First-principles data

When a (11-20) slab of Cs4KH5 (about 9 Å thick (on the ordered crystal's own axes), with Tl for the outermost Cs) is calculated with DFT-HSE06, the computed smallest valence-to-conduction band gap at the same k-point is 2.548 eV.

When a 2D sheet of aluminum monoselenide is calculated with DFT-PBEsol, the ionisation energy is 5.2 eV.

We ran PBE0+SOC on BeZn2Te3 in P3m1, #156 and found that its V/N is 27 A^3/atom.

When FrLuSe2 in R-3m, #166 is calculated with DFT-PBEsol, the compression modulus is 40 GPa.

We ran DFT-HSE06 on Ti2V2GaS8 in Imm2 (remark: doubtful: it includes the strain energy of another functional's geometry) and found that its ΔE_f is -1.4 eV/atom.

We ran MS-B86bl on a (100)-oriented surface of Pt2AuGa2 in P4/mbm, #127 (11.1 Å film) and found that its mean density of states in a window of roughly ±0.2 eV centred on E_F is 0.291 states/eV per atom.

We ran DFT-HSE06 on the (10-10) surface of Hf2ZrC2N in P-3m1 (11.3 Å film) and found that its computed band gap E_g is 0.0 eV.

We ran DFT-PBEsol on CuNb2Sb3 in P-4m2, #115 and found that its mean density of states in a window of roughly ±0.4 eV centred on E_F is 0.577 states/eV per atom.

We ran DFT-PBEsol on a neutral C interstitial in La2IrPt3Si4 in P-4m2 (40-atom cell) and found that its mean density of states in a window of roughly ±0.4 eV centred on E_F is 0.451 states/eV per atom.

We ran DFT-r2SCAN on a (001)-oriented surface of La4Pd2Ag5 in P2/m, #10 (8.9 Å film) and found that its surface energy is 1.1 J m-2.

When TiMoN in I4_1md, #109 is calculated with r2SCAN+rVV10, the mean density of states in a window of roughly ±0.2 eV centred on E_F is 0.691 states/eV per atom.

We ran revM06 on Sr2SiGeH12 in R-3m, #166 (remark: doubtful: the cell and its end members may not have kept one structure) and found that its alloy formation enthalpy from the R-3m parent compounds SrGeH6 and SrSiH6 is 1.249 meV/atom.

We ran DFT-PBEsol on Ni_Rh in CsCl-type RhIn (25% Ni) and found that its mean density of states in a window of roughly ±0.4 eV centred on E_F is 0.563 states/eV per atom.

We ran r2SCAN+D3(BJ) on SiTeI in C2/m, #12 and found that its ΔE_f is -0.3 eV/atom.

We ran r2SCAN+rVV10 on neutral Co_S (3-fold site) in Co4InS8 in F-43m, #216 (26-atom cell, from the pure elements) (remark: doubtful: it includes the strain energy of another functional's geometry) and found that its formation energy E_f is 2.6 eV.

We ran mBEEF on Co substituting for Cr in Ba2CrNbO6 in Fm-3m (1 in 4) (remark: not the ground state) and found that its total spin magnetic moment of the cell is 9 μB and its max. atomic spin moment m_s is 2.836 μB.

Measurements on undoped Ag2CdSiS4 (Pmn21) find a band gap of 2.56 eV (powder, diffuse reflectance). We ran DFT-PBEsol on Sb_Si in Ag2CdSiS4 in Pmn2_1, #31 (1 in 4) and found that its computed maximum gap around the Fermi energy is 0.663 eV and its computed energy gap between occupied and unoccupied states is 0.000 eV.

We ran DFT-PBEsol on FeVP2O8F2 in P-1 and found that its max. atomic spin moment m_s is 4.042 μB.

When the (11-20) surface of ScInSe2 in R3m (9.6 Å film) is calculated with r2SCAN+SOC, the CBM depth below vacuum is 3.8 eV.

When a (101)-oriented surface of scheelite-type zirconium germanate (8.8 Å film) is calculated with DFT-PBEsol, the CBM depth below vacuum is 2.8 eV.

We ran DFT-HSE06 on Y substituting for La in monoclinic LaTaO4 in P21/c (25% Y) and found that its computed maximum gap around the Fermi energy is 5.090 eV and its computed energy gap between occupied and unoccupied states is 5.090 eV.

In the lab, undoped CdP2 (P43212) shows a band gap of 2.02 eV (single crystal, 293 K). We ran DD-PBE0 on Li substituting for Cd in CdP2 in Pna21 (1 in 8) and found that its computed maximum gap around the Fermi energy is 1.753 eV and its computed energy gap between occupied and unoccupied states is 0.000 eV.

We ran DFT-r2SCAN on neutral Vac_Al in La2Au2Al in P4/mbm, #127 (30-atom cell) and found that its average outward displacement of the defect's nearest neighbors is 0.127 Å and its displacement d_max of the most displaced host atom is 0.264 Å.

When NaAlAsO4F in C2/c, #15 is calculated with N12-SX, the computed band gap E_g is 6.2 eV.

We ran DFT-r2SCAN on neutral Vac_Ba (site 1 of 2) in LiBa3Ru2O9 in P-3m1, #164 (30-atom cell) and found that its mean density of states in a window of roughly ±0.4 eV centred on E_F is 0.577 states/eV per atom.

When the (11-20) surface of HfZrCSb in P-3m1 (5.1 Å film) is calculated with DFT-HSE06, the WF is 3.9 eV.

When the (100) surface of BaSrAl2 in Cmcm (9.0 Å film) is calculated with DFT-r2SCAN (remark: doubtful: it includes the strain energy of another functional's geometry), the surface energy is 0.7 J m-2.

We ran DFT-r2SCAN on a (001) slab of Y2Pt6Al (about 12 Å thick (on the ordered crystal's own axes)) and found that its WF is 4.6 eV.

We ran r2SCAN+SOC on neutral Vac_Ag in CaLa2Ag6 in P6/mmm, #191 (27-atom cell) and found that its mean density of states in a window of roughly ±0.4 eV centred on E_F is 0.671 states/eV per atom.

We ran MS1 on NbPt2 in Immm, #71 and found that its mean density of states in a window of roughly ±0.4 eV centred on E_F is 0.528 states/eV per atom.

When As_S in KInS in Cmcm, #63 (1 in 12) is calculated with DFT-PBEsol (remark: doubtful), the substitution energy is 2.0 eV.

When Au_Ge (site 2 of 3) in calcium metagermanate wollastonite (1 in 6) is calculated with vdW-DF-C09 (remark: doubtful: it includes the strain energy of another functional's geometry), the substitution energy is 6.5 eV.